Calculations on a 2D sheet of Sn3S4Se2 [Cm, #8] (2 layers) with PBE+D3(BJ) (remark: doubtful) yield an ionization potential of 6.35 eV.

With PBE+rVV10L, we obtain for Sn3SSe5 [R3, #146] a theoretical smallest direct gap of 0.757 eV. As measured, Sn3SSe5 (alloy, P-3m1) has an optical gap of 1.41 eV (300 K, piezoreflectance).

Calculations on ordered Sc0.8In0.2N [Immm, #71] with PBEsol yield a cell volume per atom of 11.5 Å^3/atom.

Calculations on Co4Al3Fe [Im-3m] with PBE yield a cell volume per atom of 11.6 Å^3/atom.

With PBE, we obtain for a (110) slab of HfC (about 14 Å thick) (remark: doubtful) a N(E) within ~0.2 eV of EF of 0.303 states/eV per atom.

With rev-vdW-DF2, we obtain for a neutral W interstitial in 2H-WSe2 [P63/mmc] (24-atom cell, Se-rich) (remark: doubtful: the cells may differ in a second way, such as a distortion that only some of them made, so their differences needn't come from the stated change) a formation energy E_f of 7.42 eV.

Calculations on a 2D sheet of ordered GaSe0.5S0.5 [R3m, #160] (3 layers) with PBE+D3(BJ) (remark: doubtful) yield an ionization potential of 5.87 eV.

With LDA, we obtain for neutral In on the Ge site in a sheet of GeIn2Te4 (28-atom cell) a N(E) within ~0.4 eV of EF of 0.259 states/eV per atom.

Calculations on N incorporated on the C sublattice (site 2 of 8) in ordered Ge0.125Si0.875C [R3m, #160] (4.17% N) with B3LYP (remark: doubtful: the moment doesn't fit the electron count, so bands are partly filled on this k-mesh) yield a theoretical largest energy gap near the Fermi level of 2.479 eV, a theoretical HOMO-LUMO energy gap ΔEHL of 0.000 eV, a M_tot per cell of 0.778 μB and a maximum site-projected spin moment of 0.031 μB.

With r2SCAN, we obtain for Ga substituting for Pb in La4Pb3 [I-43d] (1 in 12) a cell length a of 9.890 Å, an avg. dopant–NN distance (8 neighbors) of 3.368 Å and a change in cell volume per atom of -1.028 %.

With SevenNet-0 (machine-learned potential), we obtain for a neutral Ge vacancy (site 2 of 3) in GeSi3 [R3] (24-atom cell, Si-rich) a formation energy E_f of 2.24 eV.

With PBEsol, we obtain for a (010) slab of Li3AuS2 [Ibam, #72] (11.2 Å film) a surface formation energy of 0.57 J/m^2.

With PBEsol, we obtain for B1 NbC a cell volume per atom of 11.0 Å^3/atom. As measured, it has a volume of 11.16 Å³/atom (diffraction).

Calculations on a neutral In vacancy defect in ordered In0.25Ga0.75N [P63mc, #186] (32-atom cell, from the pure elements) with MACE-MPA-0 (machine-learned potential) yield a formation energy E_f of 5.19 eV.

With HSE06@PBE, we obtain for the (001) surface of RbBSe3 [P21/c] (8.9 Å film) a theoretical smallest direct gap of 2.715 eV.

With PBEsol, we obtain for AuAlSn2 [P-3m1, #164] a heat of formation of -0.12 eV per atom.

Calculations on Ti2NbVN4 [Pmmm, #47] with PET-OMat-S (machine-learned potential) yield a shear modulus (VRH average) of 127.3 GPa, an E_VRH of 330.8 GPa and a Hill-averaged Poisson ratio of 0.299.

Calculations on a neutral Li vacancy defect (site 2 of 2) in LiCdGa2 [P2/m, #10] (24-atom cell) with PBE (remark: doubtful: the k-mesh, or the interpolation on it, may be too coarse) yield a N(E) within ~0.4 eV of EF of 0.314 states/eV per atom.

With rev-vdW-DF2, we obtain for O incorporated on the N sublattice in delta-HfN (1 in 16) (remark: doubtful: it includes the strain energy of another functional's geometry) an energy of substitution of -1.04 eV.

Calculations on a (100) slab of Mg3NP [Pnma, #62] (5.9 Å film) with PBE yield an electron affinity of 2.63 eV.

With PBE, we obtain for Ba2LiOsO6 [Fm-3m] (remark: doubtful) a N(E) within ~0.4 eV of EF of 0.388 states/eV per atom and a spin polarisation of the electronic states near the Fermi level of 30.83 %.

With PET-MAD-S 1.6+D3(BJ) (machine-learned potential), we obtain for a sheet of WSeTe [P-3m1] (1 layer) a cleavage energy of 0.42 J/m^2.

Calculations on CaMgGe2Si2 [R3m, #160] with r2SCAN yield a N(E) within ~0.2 eV of EF of 0.163 states/eV per atom.

With PBE, we obtain for CSi3 [P2/m, #10] a cell volume per atom of 15.1 Å^3/atom.